DFT results

monoclinic As4 Ga4 Hg1 Se1 in Cm, temperature: 300, grain: 20 by Boltzmann equation in r2SCAN -> κ<sub>l</sub>,avg (300 K, phonon BTE, r2SCAN) 3.94 W/(m·K), lattice contribution to the thermal conductivity along the least conducting axis at 300 K, calculated by solving the BTE with the r²SCAN functional 2.98 W/(m·K), ratio of maximum to minimum directional lattice thermal conductivity at 300 K from the Boltzmann transport equation with the r2SCAN functional 1.76, mean fractional phonon linewidth at T = 300 K from r²SCAN Boltzmann transport calculations 1.34 %, r2SCAN BTE coherent share of κ<sub>lat</sub> at 300 K 2.94 %, direction-averaged κ<sub>L</sub> (r2SCAN, 300 K, 20 nm grains) 1.56 W/(m·K)
triclinic Cu2 Se3 Sn1 Te1 Zn1 in P1 by HSE06 hybrid DFT -> computed band gap 0.72 eV
orthorhombic Ba1 N2 Si1 in Cmce by HSE06 hybrid DFT -> magnetization M 0.00 μB/atom
cubic scandium pyrogermanate in Fd-3m by r2SCAN+rVV10 -> rigidity modulus 139 GPa, E-modulus 350 GPa
sodium vanadium jarosite (NaV<sub>3</sub>(SO<sub>4</sub>)<sub>2</sub>(OH)<sub>6</sub>) by r2SCAN+U -> mean atomic volume 9.9 Å^3/atom; vs lab value: volume 9.90 Å³/atom (217 K, diffraction)
orthorhombic Ga1 P1 Sc2 (101) in Cmcm by r2SCAN+rVV10 -> WF 4.02 eV
tetragonal Al1 Cu1 Se4 Zn2 in I-42m by ensemble Monte Carlo (on r2SCAN's valleys corrected by HSE06) -> average electron transit velocity for the first 50 nm traveled in a 100 kV/cm field 3.28 10⁷ cm/s, electron drift velocity at 100 kV/cm 0.92 10⁷ cm/s
triclinic O32 V1 Zr15 in P1 by r2SCAN meta-GGA (remark: the magnetic order is undecided) -> largest site-resolved magnetic moment 0.75 μ_B, μ_0M_s 0.02 T, energy of the lowest non-ferromagnetic order relative to the ferromagnetic state 0.0 meV per magnetic atom
Cu3TaTe4 in P-43m, (100) surface by r2SCAN meta-GGA -> ionization potential (IP) 4.53 eV
orthorhombic Al1 P1 Se1 Zn1 in Pmm2 by r2SCAN meta-GGA -> B<sub>0</sub> 74 GPa
CaCu3Ga2 in Cmmm by r2SCAN meta-GGA -> ratio of the two largest principal plasma energies (smaller/larger) 0.90, α<sub>sol</sub> (flat surface) 29 %, T<sub>vis</sub> (daylight, 200 nm thick film) 0.00 %, localised surface plasmon Q factor (−ε<sub>1</sub>/ε<sub>2</sub>) for 555 nm light 0.49, reflectance R at λ = 555 nm 57 %, polarised reflectance contrast ΔR at 555 nm 23 points
monoclinic Mo1 O33 Ta12 in C2 by HSE06 hybrid DFT -> computed band gap 3.71 eV
tetragonal Bi1 Ge2 Sr5 in I4/mcm by DFT (PBEsol) -> magnetization M 0.00 μB/atom
magnesium aluminum oxide spinel in Fd-3m by PBE0 -> computed minimum vertical gap between the valence and conduction bands 7.95 eV, crystallographic density D<sub>x</sub> 3.59 g/cm³, energy relative to competing phases -46 meV/atom; vs lab value: density 3.6 g/cm³ (spinel, 296 K)
monoclinic Cs1 Cu3 Se4 Ti1 in P2<sub>1</sub>/m, temperature: 300 by PET-MAD, anharmonic (SCPH), on a structure that the potential relaxed and DFT didn't -> MLIP-based SCPH lowest static phonon frequency of the superlattice at 300 K 9 cm-1, static-limit frequency of the lowest-lying mode that doubles the unit cell, from SCPH at 300 K with a machine-learned force field 9 cm-1, static frequency of the lowest-lying zone-centre optic mode, provided it is polar, at 300 K by SCPH with a machine-learning interatomic potential 34 cm-1, degree of anharmonicity at 300 K with zero-point vibrations included (SCPH, ML potential) 0.29, F<sub>vib</sub>(300 K, SCPH, MLIP) -45.2 meV/atom, temperature above which the structure is dynamically stable by SCPH with a machine-learning interatomic potential 0.0 K
Ca2Ni2Cu in Immm by r2SCAN+rVV10 -> formation energy -0.09 eV per atom
Cu2InS3 in Fdd2 by Boltzmann equation in r2SCAN -> r2SCAN BTE coherent share of κ<sub>lat</sub> at 300 K 2.50 %, mean fractional phonon linewidth at T = 300 K from r²SCAN Boltzmann transport calculations 1.45 %
tetragonal Ba3 Co1 O5 in P4/ncc by r2SCAN meta-GGA -> rigidity modulus 38 GPa, E-modulus 95 GPa
tetragonal In2 P4 Sn1 Zn1 in I-4, temperature: 600, bands: hse06, carriers: electrons, doping: 19 by r2SCAN's bands fitted to HSE06's (with spin-orbit coupling) -> HSE06+SOC band gap of the bands used 1.49 eV
monoclinic Ca1 Ge4 O9 in C2 by r2SCAN+rVV10 -> magnetization M 0.00 μB/atom
orthorhombic Ga2 In1 N3 in Cmc2<sub>1</sub> by r2SCAN meta-GGA -> optical dielectric constant calculated with r2SCAN 6.13; vs lab value: Ga2 In1 N3 (alloy, P63mc): electronic permittivity 5.48 (film, NIR-UV spectroscopic ellipsometry)
tetragonal As4 Be1 Ge2 Zn1 in I-4 by r2SCAN meta-GGA -> maximum directional lattice thermal conductivity at 300 K from the Boltzmann transport equation with r2SCAN 28.92 W/(m·K)
orthorhombic N1 Zn1 Zr2 in Cmcm, gap: HSE06 by Meep, on r2SCAN -> reticle-induced offset in best focus between two pitches 5.6 nm, contrast for dense lines and spaces on the mask 95.8 %
monoclinic Ca3 Mo1 O6 in P2<sub>1</sub>/c by the Bethe-Salpeter equation (on r2SCAN's bands) -> lowest singlet exciton binding energy from the Bethe–Salpeter equation 1.430 eV, exciton singlet–triplet splitting 415.9 meV, first bright exciton's oscillator strength in its most strongly absorbed polarisation 0.3 per nm³, total oscillator strength f<sub>tot</sub> of the first bright exciton 0.11 per nm³, energy difference ΔE between the first non-dark singlet state and the lowest singlet state 430 meV, first bright exciton energy above S<sub>1</sub> 539 meV
orthorhombic Ag2 Li3 in Cmcm by r2SCAN+rVV10 -> crystallographic density D<sub>x</sub> 4.92 g/cm³, energy relative to competing phases 6 meV/atom, cohesive energy (E<sub>coh</sub>) 2.36 eV per atom, DOS(E<sub>F</sub>) 0.31 per eV per atom
monoclinic Ga4 O19 Sc4 Sr8 in Cm by r2SCAN meta-GGA -> rigidity modulus 61.9 GPa, E-modulus 157 GPa
hexagonal Hf2 Sb3 Sc3 in P6<sub>3</sub>/mcm by r2SCAN+rVV10 -> ratio of the two largest principal plasma energies (smaller/larger) 0.66, α<sub>sol</sub> (flat surface) 49 %, T<sub>vis</sub> (daylight, 10 nm thick film) 35 %, localised surface plasmon Q factor (−ε<sub>1</sub>/ε<sub>2</sub>) for 633 nm light 0.00, reflectance R at λ = 633 nm 43 %, polarised reflectance contrast ΔR at 633 nm 1 points
antiperovskite Ca<sub>3</sub>SbN by Boltzmann equation in r2SCAN -> r2SCAN BTE coherent share of κ<sub>lat</sub> at 300 K 4.82 %, ratio of maximum to minimum directional lattice thermal conductivity at 300 K from the Boltzmann transport equation with the r2SCAN functional 1.00, lattice contribution to the thermal conductivity along the least conducting axis at 300 K, calculated by solving the BTE with the r²SCAN functional 6.62 W/(m·K), mean fractional phonon linewidth at T = 300 K from r²SCAN Boltzmann transport calculations 1.69 %, κ<sub>l</sub>,avg (300 K, phonon BTE, r2SCAN) 6.62 W/(m·K)
rhombohedral Ca1 Hf1 N2 in R-3m by r2SCAN meta-GGA -> average sound velocity v<sub>m</sub> 4.66 km/s, maximum speed of sound in any direction 7.11 km/s, minimum acoustic velocity v<sub>min</sub> over all propagation directions 3.95 km/s, longitudinal acoustic impedance of the polycrystalline aggregate 54.0 MRayl, minimum lattice thermal conductivity at 300 K (Cahill model) 1.25 W/(m·K)
10H-silicon carbide (01-11) in P3m1 by r2SCAN meta-GGA (remark: may be polar) -> surface energy per unit area 3.38 J/m²; vs lab value: SiC (hexagonal, P63mc): mean surface energy 3 J/m²
hexagonal Cu1 Sr1 in P6<sub>3</sub>/mmc by DFT (PBEsol) -> electron-phonon resistivity at 300 K 12.7 uOhm cm
cubic La3 O12 Sc5 in Ia-3d by Boltzmann equation in r2SCAN -> r2SCAN BTE coherent share of κ<sub>lat</sub> at 300 K 23.15 %, ratio of maximum to minimum directional lattice thermal conductivity at 300 K from the Boltzmann transport equation with the r2SCAN functional 1.00, lattice contribution to the thermal conductivity along the least conducting axis at 300 K, calculated by solving the BTE with the r²SCAN functional 3.78 W/(m·K), mean fractional phonon linewidth at T = 300 K from r²SCAN Boltzmann transport calculations 2.40 %, average κ<sub>L</sub> (r2SCAN, 300 K) 3.78 W/(m·K)